With r²SCAN+rVV10, we obtain for Gd(C2O4)Cl·3H2O (space group P21/c) a pressure coefficient of the band gap dE_g/dP of -20.0 meV/GPa, a computed band gap volume deformation potential of 0.66 eV, a computed logarithmic volume derivative of the minimum direct bandgap of 0.56 eV, a logarithmic derivative of the magnetic moment with respect to volume of 0.00 and a K of 33.2 GPa. Calculations on C4H10CdCl4F6N2 (space group C2/c) with r²SCAN+rVV10 yield a pressure coefficient of the band gap dE_g/dP of 83.1 meV/GPa, a computed band gap volume deformation potential of -1.33 eV, a computed logarithmic volume derivative of the minimum direct bandgap of -1.33 eV and a K of 16.0 GPa. With r²SCAN+rVV10, we obtain for C24H22Br6N4O2Pt (space group P-1) a pressure coefficient of the band gap dE_g/dP of 11.3 meV/GPa, a computed band gap volume deformation potential of -0.17 eV, a computed logarithmic volume derivative of the minimum direct bandgap of 0.13 eV and a K of 14.6 GPa. Calculations on ZrSnGe2O7 (space group C2) with r2SCAN yield a pressure coefficient of the band gap dE_g/dP of -5.9 meV/GPa, a computed band gap volume deformation potential of 0.50 eV, a computed logarithmic volume derivative of the minimum direct bandgap of -0.60 eV and a K of 84.5 GPa. With r2SCAN, we obtain for Sr2CuZn2P3 (space group P63/mmc) a pressure coefficient of the band gap dE_g/dP of -17.7 meV/GPa, a computed band gap volume deformation potential of 1.25 eV, a computed logarithmic volume derivative of the minimum direct bandgap of -1.86 eV and a K of 70.6 GPa. With r2SCAN, we obtain for Li3RuO4 (space group P2/c) a pressure coefficient of the band gap dE_g/dP of -10.6 meV/GPa, a computed band gap volume deformation potential of 1.04 eV, a computed logarithmic volume derivative of the minimum direct bandgap of 1.14 eV, a logarithmic derivative of the magnetic moment with respect to volume of 0.00 and a K of 98.9 GPa. Calculations on Al(SO4)(OH) (space group C2/c) with r2SCAN yield a pressure coefficient of the band gap dE_g/dP of 67.3 meV/GPa, a computed band gap volume deformation potential of -5.61 eV, a computed logarithmic volume derivative of the minimum direct bandgap of -5.32 eV and a K of 83.3 GPa. Calculations on MnFeSe2 (space group P-4m2) with r²SCAN+rVV10 yield a pressure coefficient of the band gap dE_g/dP of -23.0 meV/GPa, a computed band gap volume deformation potential of 0.51 eV, a computed logarithmic volume derivative of the minimum direct bandgap of 0.51 eV, a logarithmic derivative of the magnetic moment with respect to volume of 0.19 and a K of 22.1 GPa. Calculations on Sr6InCr(BO3)6 (space group R-3) with r²SCAN+U yield a pressure coefficient of the band gap dE_g/dP of 14.4 meV/GPa, a computed band gap volume deformation potential of -1.37 eV, a computed logarithmic volume derivative of the minimum direct bandgap of -1.31 eV, a logarithmic derivative of the magnetic moment with respect to volume of 0.07 and a K of 95.1 GPa. With r2SCAN, we obtain for Ag2Hf3OF12 (space group R-3m) a pressure coefficient of the band gap dE_g/dP of -51.4 meV/GPa, a computed band gap volume deformation potential of 3.89 eV, a computed logarithmic volume derivative of the minimum direct bandgap of 3.70 eV and a K of 75.6 GPa. Calculations on C3H6Cl4CuN2O (space group P21/c) with r²SCAN+rVV10 yield a pressure coefficient of the band gap dE_g/dP of -88.2 meV/GPa, a computed band gap volume deformation potential of 1.56 eV, a computed logarithmic volume derivative of the minimum direct bandgap of 1.59 eV, a logarithmic derivative of the magnetic moment with respect to volume of 0.06 and a K of 17.6 GPa. Calculations on Ca6Sn2O (space group Fm-3m) with r2SCAN yield a pressure coefficient of the band gap dE_g/dP of -17.7 meV/GPa, a computed band gap volume deformation potential of 0.77 eV, a computed logarithmic volume derivative of the minimum direct bandgap of 1.37 eV and a K of 43.8 GPa. Calculations on AgScTe2 (space group P-3m1) with r²SCAN+rVV10 yield a pressure coefficient of the band gap dE_g/dP of -56.1 meV/GPa, a computed band gap volume deformation potential of 3.36 eV, a computed logarithmic volume derivative of the minimum direct bandgap of 1.63 eV and a K of 59.9 GPa. With r²SCAN+rVV10, we obtain for Sr2Te2S5 (space group P-1) a pressure coefficient of the band gap dE_g/dP of -39.8 meV/GPa, a computed band gap volume deformation potential of 1.21 eV, a computed logarithmic volume derivative of the minimum direct bandgap of 0.87 eV and a K of 30.3 GPa. With r2SCAN, we obtain for Bi3ScO6 (space group R-3) a pressure coefficient of the band gap dE_g/dP of -40.8 meV/GPa, a computed band gap volume deformation potential of 3.04 eV, a computed logarithmic volume derivative of the minimum direct bandgap of 1.75 eV and a K of 74.5 GPa. With r2SCAN, we obtain for TlPt2S3 (space group P-3m1) a pressure coefficient of the band gap dE_g/dP of -139 meV/GPa, a computed band gap volume deformation potential of 3.40 eV, a computed logarithmic volume derivative of the minimum direct bandgap of 3.27 eV and a K of 24.5 GPa. With r²SCAN+rVV10, we obtain for Cs3Lu2Cl9 (space group R-3c) a pressure coefficient of the band gap dE_g/dP of -95.9 meV/GPa, a computed band gap volume deformation potential of 1.75 eV, a computed logarithmic volume derivative of the minimum direct bandgap of 1.75 eV and a K of 18.2 GPa. Calculations on double perovskite Ba2YbTaO6 with r2SCAN yield a pressure coefficient of the band gap dE_g/dP of 7.2 meV/GPa, a computed band gap volume deformation potential of -1.12 eV, a computed logarithmic volume derivative of the minimum direct bandgap of -1.13 eV, a logarithmic derivative of the magnetic moment with respect to volume of 0.01 and a K of 154 GPa. Calculations on lithium ditungstate (space group P-1) with r2SCAN yield a pressure coefficient of the band gap dE_g/dP of -17.3 meV/GPa, a computed band gap volume deformation potential of 1.07 eV, a computed logarithmic volume derivative of the minimum direct bandgap of 0.94 eV and a K of 61.8 GPa. Measurements on InSe (R3m) find a bulk modulus of 34.6 GPa (the Reuss average, a lower bound, from the elastic constants). With r²SCAN+rVV10, we obtain for indium monoselenide (space group Pnnm) a pressure coefficient of the band gap dE_g/dP of -273 meV/GPa, a computed band gap volume deformation potential of 6.61 eV, a computed logarithmic volume derivative of the minimum direct bandgap of 1.60 eV and a K of 24.2 GPa. Calculations on C8H2CdCl2O4 (space group P21/c) with r²SCAN+rVV10 yield a pressure coefficient of the band gap dE_g/dP of -134 meV/GPa, a computed band gap volume deformation potential of 1.92 eV, a computed logarithmic volume derivative of the minimum direct bandgap of 2.18 eV and a K of 14.4 GPa. In the lab, B2O3 (amorphous) shows a bulk modulus of 12.1 GPa (293 K). Calculations on alpha-boric oxide with r2SCAN yield a pressure coefficient of the band gap dE_g/dP of 48.0 meV/GPa, a computed band gap volume deformation potential of -2.08 eV, a computed logarithmic volume derivative of the minimum direct bandgap of -2.61 eV and a K of 43.2 GPa. Calculations on Na4Ga2S5 (space group P21/c) with r2SCAN yield a pressure coefficient of the band gap dE_g/dP of 83.8 meV/GPa, a computed band gap volume deformation potential of -2.60 eV, a computed logarithmic volume derivative of the minimum direct bandgap of -2.60 eV and a K of 31.0 GPa. Calculations on silver(II) fluorosulfate (space group P21/c) with r2SCAN yield a pressure coefficient of the band gap dE_g/dP of -27.0 meV/GPa, a computed band gap volume deformation potential of 0.47 eV, a computed logarithmic volume derivative of the minimum direct bandgap of 0.32 eV, a logarithmic derivative of the magnetic moment with respect to volume of 0.03 and a K of 17.4 GPa.